First-principles data

crystal  space group  case  method  result  lab value
IrNiP  P4/nmm  -  PBEsol  minimum optical phonon frequency ω_min at the Γ point (imaginary modes negative) 62.67 cm^-1  -
Mo4CrW5Co2  C2/m  -  PET-OMat-S (machine-learned potential)  minimum optical phonon frequency ω_min at the Γ point (imaginary modes negative) 50.73 cm^-1  -
CrPd12Zn3  P4/mmm  -  PBEsol  minimum optical phonon frequency ω_min at the Γ point (imaginary modes negative) 54.10 cm^-1  -
Ca2PI  P3m1  -  LDA  minimum optical phonon frequency ω_min at the Γ point (imaginary modes negative) 65.66 cm^-1  -
KSrCO3F  P-6m2  (0001) in-plane biaxial strain of -3%, no out-of-plane cell relaxation  PBEsol  minimum optical phonon frequency ω_min at the Γ point (imaginary modes negative) 69.78 cm^-1; relative permittivity ε_r (electronic contribution, averaged over directions) 2.429; static refractive index n(0) averaged over directions 1.559; linear birefringence (e-ray index minus o-ray index) -0.125  unstrained KSrCO3F (P-6m2): size of the birefringence = 0.1049 (at 1064 nm, refractive indices measured at five wavelengths)
Ta2W3Ti2  R-3m  -  EAM (force field)  minimum optical phonon frequency ω_min at the Γ point (imaginary modes negative) 112.2 cm^-1  -
MnZn3Pt12  Im-3m  -  PBEsol  minimum optical phonon frequency ω_min at the Γ point (imaginary modes negative) 53.15 cm^-1  -
Hg3PdGa2Al3  P-62m  -  HSE06  minimum optical phonon frequency ω_min at the Γ point (imaginary modes negative) 34.67 cm^-1  -
Ti2Co3Al  Cmmm  -  MACE-MPA-0 (machine-learned potential)  minimum optical phonon frequency ω_min at the Γ point (imaginary modes negative) 129.7 cm^-1  -
TiNi4Zn2Ge  P4/mmm  -  HSE06  minimum optical phonon frequency ω_min at the Γ point (imaginary modes negative) 71.63 cm^-1  -
MnPt3Ni12  P4/mmm  -  PET-OMat-S (machine-learned potential)  minimum optical phonon frequency ω_min at the Γ point (imaginary modes negative) 65.44 cm^-1  -
Ca4Ti3O10  I4/mmm  -  MACE-MPA-0 (machine-learned potential)  minimum optical phonon frequency ω_min at the Γ point (imaginary modes negative) -106.3 cm^-1  -
Mn2O3  Ia-3  -  SevenNet-0 (machine-learned potential)  minimum optical phonon frequency ω_min at the Γ point (imaginary modes negative) -139.8 cm^-1  -
Sn3S5Te  P31m  -  PET-MAD-S 1.6+D3(BJ) (machine-learned potential)  minimum optical phonon frequency ω_min at the Γ point (imaginary modes negative) 65.19 cm^-1  -
Ta6FeBi2  P-62m  -  r²SCAN  minimum optical phonon frequency ω_min at the Γ point (imaginary modes negative) -26.54 cm^-1  -
ordered In0.875Al0.125P  Amm2  -  r2SCAN+D3(BJ)  minimum optical phonon frequency ω_min at the Γ point (imaginary modes negative) 55.01 cm^-1; relative permittivity ε_r (electronic contribution, averaged over directions) 9.181; static refractive index n(0) averaged over directions 3.030  -
C4H16Cl4FeN2  P21/c  at a pressure of 1 GPa  SevenNet-l3i5+D3(BJ) (machine-learned potential)  minimum optical phonon frequency ω_min at the Γ point (imaginary modes negative) 42.78 cm^-1  -
HgCdSTe  R3m  (0001) in-plane biaxial strain of +2%, no out-of-plane cell relaxation  r²SCAN  minimum optical phonon frequency ω_min at the Γ point (imaginary modes negative) 20.07 cm^-1  -
Na2InBiBr6  R3  -  r²SCAN  minimum optical phonon frequency ω_min at the Γ point (imaginary modes negative) 36.25 cm^-1  -
CrGa2As2  Ibam  -  SevenNet-0 (machine-learned potential)  minimum optical phonon frequency ω_min at the Γ point (imaginary modes negative) 40.66 cm^-1  -
CrW3C2N2  P3m1  -  HSE06  minimum optical phonon frequency ω_min at the Γ point (imaginary modes negative) 103.3 cm^-1  -
Cu2NiSn  P4/mmm  -  r²SCAN  minimum optical phonon frequency ω_min at the Γ point (imaginary modes negative) 122.5 cm^-1  -
Ta4Fe2NiPdSn4  I-4  -  PBEsol  minimum optical phonon frequency ω_min at the Γ point (imaginary modes negative) 91.50 cm^-1  -
AuCdSb  P213  -  PET-MAD-S 1.6 (machine-learned potential)  minimum optical phonon frequency ω_min at the Γ point (imaginary modes negative) 31.39 cm^-1  -